1. CoFeO(AsO4) (C2/c): DFT-r2SCAN largest atomic moment 3.82 μB, magnetisation 0.00 T, lead of parallel spins over the best other order -91 meV per magnetic atom
2. Cu2GeTe2 (R-3m): rev-vdW-DF2 energy of formation 0.04 eV/atom
3. HfIBr2 (Amm2): HSEsol volume 35.8 Å³/atom
4. Zn3Si2S7 (P1): the RPA on formation and cohesion (on PBEsol's orbitals) formation energy by the RPA -0.84 eV per atom, cohesive energy by the RPA 3.40 eV per atom
5. BiAlO3 (R3m): DFT-r2SCAN volume 11.2 Å³/atom
6. AgHgSbS3 (Cmc21): DFT-r2SCAN volume 24.9 Å³/atom
7. Mg5As2O10 (P-1): DFT-PBE shear modulus 65.3 GPa, Young's modulus 163 GPa
8. (HClO)(BrClO) (P2_1): r2SCAN+D4 net moment 0.00 μB/atom
9. NaPt2Te (R-3m): DFT-r2SCAN net moment 0.00 μB/atom
10. ordered W0.5Mo0.5F3 (P2/c): DFT-r2SCAN energy of formation -2.40 eV/atom
11. rhombohedral chromium(III) chloride: PBEsol+DMFT at 600 K, paramagnetic largest instantaneous local moment along one axis by DMFT 3.21 μB, paramagnet's largest lasting local moment along one axis by DMFT 3.0 μB, gap of the paramagnet by DMFT 1.9 eV; vs experiment: optical gap 1.76 eV (single crystal, low-temperature absorbance)
12. Sr3PtCd5 (C2): DFT-r2SCAN energy above competing phases 48 meV/atom